Calculations on NiCuAl (P3m1) with EAM (force field) (remark: doubtful: it relaxed to a cell whose proportions differ from the given one's by over 8%) yield a minimum optical phonon frequency ω_min at the Γ point (imaginary modes negative) of 83.74 cm^-1.
With r²SCAN, we obtain for L10 TiGa (+2.4% uniaxial strain along [001], other dimensions held) a minimum optical phonon frequency ω_min at the Γ point (imaginary modes negative) of 189.9 cm^-1.
Calculations on KAsF6 (R-3) with GGA-PBEsol yield a minimum optical phonon frequency ω_min at the Γ point (imaginary modes negative) of 48.23 cm^-1, an average high-frequency dielectric constant of 2.022, a mean long-wavelength refractive index of 1.422 and a birefringence n∥ − n⊥ relative to the optic axis of 0.014.
With PBE+D3(BJ), we obtain for ordered AlSe₀.₇₅S₀.₂₅ (P3m1) (-0.8% biaxial strain in the (0001) plane) a minimum optical phonon frequency ω_min at the Γ point (imaginary modes negative) of 21.54 cm^-1, an average high-frequency dielectric constant of 6.668, a mean long-wavelength refractive index of 2.582 and a birefringence n∥ − n⊥ relative to the optic axis of -0.326.
With PET-OMat-S (machine-learned potential), we obtain for TiPdSi₂ (Pmmm) a minimum optical phonon frequency ω_min at the Γ point (imaginary modes negative) of 75.05 cm^-1.
With MACE-MPA-0 (machine-learned potential), we obtain for ScTi2FeO6 (R3) a minimum optical phonon frequency ω_min at the Γ point (imaginary modes negative) of 130.3 cm^-1.
In the lab, PbZr0.5Ti0.5O3 (alloy, P4mm) shows a refractive index of 2.54 (film, ellipsometry at 633 nm). In the lab, PbZr0.5Ti0.5O3 (perovskite, P4mm) shows an electronic permittivity of 5.64 (film, spectroscopic ellipsometry). With GGA-PBEsol, we obtain for Pb₂ZrTiO₆ (PZT 50/50) (P4mm) a minimum optical phonon frequency ω_min at the Γ point (imaginary modes negative) of 40.86 cm^-1, an average high-frequency dielectric constant of 6.542, a mean long-wavelength refractive index of 2.558 and a birefringence n∥ − n⊥ relative to the optic axis of -0.085.
With CHGNet 0.3.0 (machine-learned potential), we obtain for CoCO3 (R-3c) (-1.5% uniaxial strain along [0001]) a minimum optical phonon frequency ω_min at the Γ point (imaginary modes negative) of 78.22 cm^-1.
Calculations on 4H-silicon with GFN1-xTB (tight binding) yield a minimum optical phonon frequency ω_min at the Γ point (imaginary modes negative) of 76.56 cm^-1.
With GGA-PBE, we obtain for NbWO₄ (Cmmm) a minimum optical phonon frequency ω_min at the Γ point (imaginary modes negative) of 131.4 cm^-1.
With GGA-PBEsol, we obtain for Al₅P₂As₂Sb (I4̄m2) a minimum optical phonon frequency ω_min at the Γ point (imaginary modes negative) of 58.51 cm^-1.
With GGA-PBEsol, we obtain for alpha-quartz GeO2 (P3121) a minimum optical phonon frequency ω_min at the Γ point (imaginary modes negative) of 118.4 cm^-1.
Calculations on GeS2 (Pa-3) (on the lattice of SnS2) with PET-MAD-S 1.6 (machine-learned potential) yield a minimum optical phonon frequency ω_min at the Γ point (imaginary modes negative) of -87.13 cm^-1.
Calculations on ordered Sn₀.₅Si₀.₅O₂ (Cmmm) with RPBE yield a minimum optical phonon frequency ω_min at the Γ point (imaginary modes negative) of 116.8 cm^-1.
Calculations on PbSi₃C₄ (P3m1) with PET-OMat-S (machine-learned potential) yield a minimum optical phonon frequency ω_min at the Γ point (imaginary modes negative) of 84.30 cm^-1.
Calculations on GaAs (I4mm) (at 1.5 GPa) with optB88-vdW yield a minimum optical phonon frequency ω_min at the Γ point (imaginary modes negative) of 142.0 cm^-1.